Within r2SCAN meta-GGA, tetragonal TiMnS₈ (P422, tetragonal) is found to have an atomic volume of 17 A^3/atom.

Within GFN1-xTB (tight binding), tetragonal Nb₅Se₄ (I4/m, tetragonal) is found to have an atomic volume of 18 A^3/atom.

Within HSE06 hybrid DFT, rhombohedral Sr₃Rh₇Cu₂ (R3̄m, rhombohedral) is found to have an atomic volume of 18 A^3/atom.

trigonal MgCd₂HgTe₄ (P3m1, trigonal) (ordered P3m1 structure with 20% unlike-atom pairs) was studied in HSE06 hybrid DFT, where its atomic volume equals 35 A^3/atom.

Within DFT-LDA, rhombohedral Ta₂CrMn₃ (R3̄m, rhombohedral) (ferromagnetic alignment) (remark: doubtful) is found to have an atomic volume of 13 A^3/atom.

triclinic Ge₂Bi₂Te₅ (P1, triclinic) (ordered P1 structure with 56% unlike-atom pairs) was studied in PET-OMat-S (machine-learned potential), where its atomic volume equals 34 A^3/atom.

orthorhombic Ga₂TaBiO₈ (Cmmm, orthorhombic) (external pressure of 6 GPa) was studied in mBEEF, where its atomic volume equals 11 A^3/atom.

Within vdW-DF-cx, trigonal BaYCu₂Ga₂ (P3̄m1, trigonal) is found to have an atomic volume of 22 A^3/atom.

Within r2SCAN meta-GGA, WMoS6 (P3m1) is found to have an atomic volume of 27 A^3/atom.

Within SevenNet-0 (machine-learned potential), tetragonal Pt₈Ag (I4/mmm, tetragonal) is found to have an atomic volume of 16 A^3/atom.

K2CdGe (Cmcm) was studied in HSE06 hybrid DFT, where its atomic volume equals 35 A^3/atom.

orthorhombic Sr₂CdF₆ (Cmce, orthorhombic) was studied in DFT (PBEsol), where its atomic volume equals 15 A^3/atom.

BaCu2Si (R3m) was studied in MACE-MPA-0 (machine-learned potential), where its atomic volume equals 23 A^3/atom.

Within HSE06+D3, trigonal BiOF (P3m1, trigonal) (remark: doubtful: it relaxed to a cell whose proportions differ from the given one's by over 8%) is found to have an atomic volume of 18 A^3/atom. Measurements on BiOF (P4/nmm) find a volume of 14.66 Å³/atom (diffraction).

Within r2SCAN meta-GGA, orthorhombic PtAu (Cmmm, orthorhombic) is found to have an atomic volume of 17 A^3/atom.

rhombohedral Mg₂ZrPbO₆ (R3, rhombohedral) ((0001) plane strained biaxially by +3%) was studied in r2SCAN meta-GGA, where its atomic volume equals 12 A^3/atom.

Within r2SCAN meta-GGA, tetragonal AgMg₅ (I4/mcm, tetragonal) is found to have an atomic volume of 22 A^3/atom.

Within vdW-DF-cx, stannite Cu₂CdSnS₄ ([100] axis strained uniaxially by -0.5%) is found to have an atomic volume of 21 A^3/atom.

tetragonal ScPt₂Ni (I4/mmm, tetragonal) was studied in HISS (remark: doubtful), where its atomic volume equals 15 A^3/atom.

Within PET-MAD-S 1.6 (machine-learned potential), LaHgPb (P63mc) (remark: doubtful: it relaxed to a cell whose proportions differ from the given one's by over 8%) is found to have an atomic volume of 29 A^3/atom.

monoclinic LiC₂O₂ (C2/m, monoclinic) was studied in DFT (PBEsol), where its atomic volume equals 11 A^3/atom.

Within DFT (PBEsol), orthorhombic CsPo (Pbam, orthorhombic) ((001) plane strained biaxially by +1%) is found to have an atomic volume of 45 A^3/atom.

trigonal LaScAg₂Cd₂P₄ (P3m1, trigonal) was studied in HSE06 hybrid DFT, where its atomic volume equals 21 A^3/atom.

Within r2SCAN meta-GGA, MgPd5Al4 (P4/mmm) (-2% biaxial strain in the (100) plane) is found to have an atomic volume of 14 A^3/atom.